Simulation summary

According to DFT-PBEsol, FeNi2 (space group Cmcm, No. 63) has a magnetic moment of 1.33 Bohr magnetons per atom. In the lab, FeNi2 (alloy, Fm-3m) shows a saturation moment per atom of 1.444 μB (2 K, SQUID).

According to PET-OMat-S+D3(BJ) (machine-learned potential), KLaO6Sn2 (space group P4/mmm, No. 123) (under biaxial strain of +1.5% in the (110) plane) has an atomic volume of 13.9 Å3/atom.

At the rev-vdW-DF2 level, S2SnTaTe2 (space group P-6m2, No. 187) shows an electronic density of states near the Fermi level (within about 0.2 eV) of 0.563 states/eV per atom.

According to HSE06@PBE, Na2O6SnW (space group R-3, No. 148) has a computed lowest direct bandgap of 4.888 eV.

According to DFT-r2SCAN, Cs2MnSe2 (space group Ibam, No. 72) (cell parameters taken from Cs2MnTe2) has an effective mass of electrons of 0.26 m0.

At the DFT (LDA) level, body-centered tetragonal Sn (space group I4/mmm, No. 139) shows an incompressibility of 56 GPa. Measurements on it find a bulk modulus of 56.65 GPa (body-centered tetragonal, high-pressure phase, extrapolated to zero pressure, diamond anvil XRD).

At the rev-vdW-DF2 level, MoS4Se4Sn2Zr (space group P3m1, No. 156) shows a ρ_calc of 5.164 g/cm^3, a mean NN distance of 2.613 Å, a lattice parameter a of 3.662 Å, a lattice parameter c of 24.05 Å and a mean distance d_avg of the 6 nearest atoms from the Mo site of 2.505 Å.

According to PET-OMat-S (machine-learned potential), GaAl3N2P2 (space group Pm) has an atomic volume of 15.2 Å3/atom.

At the BLYP level, Mg5HgTe6 (space group P3m1) shows a computed energy gap of 0.94 eV.

At the DFT-PBE level, PtSi (space group Fm-3m, No. 225) shows an atomic volume of 16.1 Å3/atom. Measurements on PtSi (Pnma) find a volume of 14.95 Å³/atom (diffraction).

At the DFT-r2SCAN level, CuSScTe (space group Pmm2, No. 25) (-2% strain applied along the [001] axis) shows a minimum optical phonon frequency ω_min at the Γ point (imaginary modes negative) of 68.19 cm⁻¹.

At the DFT-PBE level, Cl2N2Sr2Ti (space group I4/mmm, No. 139) shows an atomic volume of 18.9 Å3/atom.